Computed values

Crystal; Space group; Case; Method; Remark; Result; measured
SrCa(O2)(OH)2 (001); P2/m; -; r²SCAN; -; ionization potential 3.8 eV; -
Mg3N2; Ia-3; -; r²SCAN; -; calculated energy gap 2.2 eV; band gap = 2.8 eV
SrZn12; I4/mmm; -; r²SCAN; -; formation enthalpy -0.1 eV/atom; -
Ca2Cd15Al2Si6O32; P-1; Vac_Cd^0; r²SCAN; -; total magnetic moment change ΔM upon vacancy formation 1.99 Bohr magnetons; -
LaCu31O48; R3; -; r2SCAN+U; -; incompressibility 193 GPa; -
Nb32Ge15C; Cm; -; r²SCAN; -; formation enthalpy -0.5 eV/atom; -
Zn8Be4Sn5Si7N24; P1; Li_Zn; r2SCAN, against HSE06's band edges; -; "dopant acceptor ionization energy E_A − E_V 0.64 eV; distance of the deepest charge transition level from the closer band edge 0.64 eV"; -
LiPd2Al3 (10-10); P-3m1; -; r²SCAN; -; surface energy σ 1.3 J/m²; -
RbAlTiO4; P63; -; an optimally tuned hybrid (PBE-based, with a spin-orbit correction); -; min. direct gap minus E_g (optimally tuned hybrid DFT) 0.06 eV; -
YScMg14; Cm; -; r²SCAN; -; magnetization M 0.0 μ_B/atom; -
Nb8AlSb5; I422; -; r²SCAN; -; magnetization M 0.0 μ_B/atom; -
PbLu6Y5O18; Pm; -; r²SCAN; -; magnetization M 0.0 μ_B/atom; -
Mg4HfO6; C2; -; HSE06; -; calculated energy gap 6.7 eV; -
Ta7O13N3 (11-23); R3m; -; r²SCAN; -; surface energy σ 0.6 J/m²; -
W2O5 (tungsten(V) oxide); P-1; -; r²SCAN; -; magnetization M 0.0 μ_B/atom; -
CsNi12Ge4Te8; P-6m2; -; r2SCAN+rVV10; -; "mass per unit volume 6.05 g/cc; energy relative to competing phases 45 meV per atom; energy of cohesion 4.13 eV/atom; DOS at E_F 0.49 per eV per atom"; -
Sc2Ir3Al9; C2/c; -; r²SCAN; -; formation enthalpy -0.9 eV/atom; -
La2Al4O9; Pbam; -; r²SCAN; -; magnetization M 0.0 μ_B/atom; -
TlYTe2; R-3m; -; HSE06; -; "calculated minimum direct band gap 1.92 eV; calculated electronic band gap E_g with SOC included 0.90 eV"; -
Be3GePN5 (311); C2; -; r²SCAN; may be polar; surface energy σ 2.7 J/m²; -
KNdTe2; R-3m; -; r2SCAN+rVV10; -; formation enthalpy -1.7 eV/atom; -
CuMnSe2; R3m; -; r²SCAN; -; "mass per unit volume 5.76 g/cc; energy of cohesion 3.60 eV/atom; DOS at E_F 0.475 per eV per atom"; -
AgGa15As15I; P3m1; -; r2SCANh; -; "mass per unit volume 5.34 g/cc; energy relative to competing phases 97 meV per atom"; -
Ba4HO; Imma; -; r²SCAN; -; cell volume per atom 36 Å^3/atom; -
Zn2Sn3Ta2O13; P-1; -; r²SCAN; -; formation enthalpy -2.2 eV/atom; -
CuAlP4; P41; H_i; the study of a defect (r2SCAN+rVV10, against HSE06's band edges); -; "defect formation energy for a midgap Fermi level, minimized over the allowed atomic chemical potentials 1.69 eV; defect formation energy of interstitial hydrogen in the +1 charge state for E_F at the top of the valence band 0.90 eV"; -
Sc12Co6Sn; Im-3; -; r²SCAN; -; formation enthalpy -0.3 eV/atom; -
MgRe2N4; P63/mmc; -; r²SCAN; -; incompressibility 207 GPa; -
ScGe; P63/mmc; -; r²SCAN; -; "shear modulus 48 GPa; Young's modulus 119 GPa"; -
BiCo3O6; C2/m; no spin; r2SCAN+U; -; cell volume per atom 11 Å^3/atom; -
Nb6Ir2B9; Fmmm; -; r²SCAN; -; cell volume per atom 11 Å^3/atom; -
FeCo2Ge4 (31-1); C2/m; -; r²SCAN; -; E_vac − E_F 4.6 eV; -